First-principles data

gamma′-Ni3Al, +1.6% biaxial strain in the (001) plane by AM05 -> DOS within ~0.2 eV of EF 0.988 states/eV per atom, mean Fermi velocity ⟨vF⟩ 2.271 10⁵ m/s, spin polarization P close to the Fermi level -32.54 %, highest spin magnetic moment among all atomic sites 0.222 μB, energy relative to the unstrained structure 3.342 meV/atom, avg. in-plane stress (+ = tension) 2.935 GPa [experiment: unstrained Ni3Al (cubic Cu3Au type (L1_2), Pm-3m): ordered moment = 0.075 μB (for Ni, magnetisation)]
ordered Ta0.5Nb0.5Mo [Fm-3m] by DFT-r2SCAN -> ρ(300 K) 4.6 uOhm cm
CrB-type NbB [Cmcm], -0.8% biaxial strain in the (001) plane by DFT-PBEsol -> softest optical mode frequency at q = 0 (negative if unstable) 230.7 1/cm
BaMn2Bi2 [I4/mmm], at 2 GPa by DFT-HSE06 -> calculated direct band gap 0.770 eV, highest spin magnetic moment among all atomic sites 4.557 μB [experiment: BaMn2Bi2 (I4/mmm): ordered moment = 3.83 μB (for Mn, at 4 K, by neutron diffraction, on a single crystal)]
Cs1 Lu1 O8 S2 [P-3m1] by SevenNet-0 (machine-learned potential) -> E_form -2.17 eV per atom
Ir1 Mo1 Ti1 Zr1 [F-43m], on the lattice of TiTaMoIr by rMS-RPBEl -> DOS within ~0.2 eV of EF 0.777 states/eV per atom, mean Fermi velocity ⟨vF⟩ 3.875 10⁵ m/s
Ag2 S3 Se1 Si1 Zn1 [P1] by DFT-HSE06 -> calculated VBM–CBM gap 2.59 eV
rhombohedral Al4C3 by optB86b-vdW -> calculated VBM–CBM gap 1.37 eV [experiment: band gap = 3.0 eV (approximate value)]
Ba2 F1 N2 [C2/c] by DFT-r2SCAN (remark: without LO-TO splitting) -> ω_max(Γ) 1314 1/cm
MgCd3S2Se2 [R3m] by DFT-r2SCAN -> E_form -0.90 eV per atom
Zr4InB2S [P-6m2] by mBEEF -> DOS within ~0.2 eV of EF 0.437 states/eV per atom
NiRu2 [P-3m1] by DFT-PBEsol -> softest optical mode frequency at q = 0 (negative if unstable) 110.5 1/cm, e-ph resistivity at 300 K (I ∥ ab) 12.96 uOhm cm, e-ph resistivity at 300 K (I ∥ c) 20.10 uOhm cm, e-ph coupling constant 0.684, electron mean free path at 300 K 3.502 nm
Ga2 La1 Mn2 [I4/mmm] by DFT-HSE06 (remark: not the ground state) -> DOS within ~0.2 eV of EF 0.518 states/eV per atom, spin polarization P close to the Fermi level -17.96 %, arithmetic mean of the Voigt and Reuss shear moduli 43.88 GPa, VRH-averaged elastic modulus E 107.6 GPa, C11 119.8 GPa, C12 30.90 GPa
Al3 Cu2 [P-3m1], +1% uniaxial strain along [11-20] by DFT-PBEsol (remark: without LO-TO splitting) -> ω_max(Γ) 356 1/cm
Au1 Ga1 Mg1 Y1 [F-43m], +2% uniaxial strain along [110] by DFT-HSE06 -> atomic volume 20.6 Å3/atom
As3 Ga1 In3 N1 [P3m1] by PET-OMat-S (machine-learned potential) -> K0 58 GPa
As6 Pb1 Sn5 [Cm] by PET-MAD-S 1.6+D3(BJ) (machine-learned potential) -> arithmetic mean of the Voigt and Reuss shear moduli 18.66 GPa, VRH-averaged elastic modulus E 46.19 GPa, Hill-averaged Poisson ratio 0.238
Cd5SeTe4 [Imm2] by DFT-r2SCAN -> electron effective mass m* 0.09 mₑ
N2 Sc1 Zr1 [R-3m] by DFT-r2SCAN -> E_form -2.11 eV per atom
S7 Se1 Sn2 Ta2 [P3m1], +0.75% uniaxial strain along [11-20] by r2SCAN+D3(BJ) -> a 3.532 angstrom, lattice parameter c 23.88 angstrom, mass density 5.783 g/cc, mean nearest-neighbour (NN) spacing 2.522 angstrom, shortest S nearest-neighbour distance 2.486 angstrom, maximum distance from S to its first-shell neighbors 2.542 angstrom
ordered Ba5In0.5Ga0.5 [I4/mmm] by r2SCAN+SOC -> DOS within ~0.4 eV of EF 1.362 states/eV per atom
AlCo3Pt2 [P2/m] by PET-OMat-S (machine-learned potential) (remark: without LO-TO splitting) -> ω_max(Γ) 354 1/cm
Zn3MoO6 [R3], +2% biaxial strain in the (0001) plane by DFT-HSE06 -> calculated VBM–CBM gap 3.42 eV
Ag4 As2 Ba1 P2 Sr3 [Cm] by DFT-PBEsol -> arithmetic mean of the Voigt and Reuss shear moduli 35.72 GPa, VRH-averaged elastic modulus E 88.99 GPa, frequency of the highest optical mode at Γ in the computed cell 271.2 1/cm, Sr2Ag2PAs–Ba2Ag2PAs mixing energy (P-6m2 endmembers as reference) 3.955 meV/atom, Hill-averaged Poisson ratio 0.245, longitudinal acoustic velocity (polycrystalline average) 4.192 km/s